{"compound": "RaSrTi2O6", "space_group": "P4/mmm", "method": "r2SCANh", "theoretical least direct gap [eV]": 3.14, "theoretical band gap with spin-orbit coupling [eV]": 2.98, "density [g/cm³]": 6.72, "energy above competing phases [meV/atom]": 18}
{"compound": "antifluorite Mg2Si", "method": "r2SCANh", "theoretical least direct gap [eV]": 2.90, "density [g/cm³]": 2.01, "energy above competing phases [meV/atom]": -89, "measured": "smallest direct gap 2.1 eV (fluorite, Γ15 to Γ1 transition, from optical spectra), density 1.95 g/cm³"}
{"compound": "Tl2CdSnTe4", "space_group": "I-42m", "method": "DFT-HSE06", "theoretical least direct gap [eV]": 0.91}
{"compound": "MgGa2SiN4", "space_group": "I-42m", "method": "DFT-HSE06", "theoretical least direct gap [eV]": 4.37}
{"compound": "SrZrO3", "space_group": "Pnma", "method": "DFT-HSE06", "theoretical least direct gap [eV]": 5.36, "density [g/cm³]": 5.46, "energy above competing phases [meV/atom]": -35, "measured": "density 5.48 g/cm³"}
{"compound": "Ag2BeSiSe4", "space_group": "I-4", "method": "DFT-HSE06", "theoretical least direct gap [eV]": 2.44}
{"compound": "Ag2BeGeSe4", "space_group": "I-4", "method": "DFT-HSE06", "theoretical least direct gap [eV]": 1.73, "theoretical band gap with spin-orbit coupling [eV]": 1.67}
{"compound": "Ag2InGaTe2Se2", "space_group": "C2", "method": "DFT-HSE06", "theoretical least direct gap [eV]": 1.15}
{"compound": "In2Si2O7", "space_group": "C2/m", "method": "r2SCANh", "theoretical least direct gap [eV]": 4.62, "theoretical band gap with spin-orbit coupling [eV]": 4.59, "density [g/cm³]": 5.05, "energy above competing phases [meV/atom]": -26, "measured": "density 5112 kg/m³"}
{"compound": "ThOS", "space_group": "P4/nmm", "method": "DFT-HSE06", "theoretical least direct gap [eV]": 2.05, "measured": "optical gap 2.22 eV (at an unstated temperature, by optical absorption, on a single crystal)"}
{"compound": "CaPb3Se4", "space_group": "Cmmm", "method": "HSEsol", "theoretical least direct gap [eV]": 0.85, "theoretical band gap with spin-orbit coupling [eV]": 0.10, "density [g/cm³]": 7.31, "energy above competing phases [meV/atom]": 15}
{"compound": "AuCN", "space_group": "P6mm", "method": "DFT-HSE06", "theoretical least direct gap [eV]": 2.34}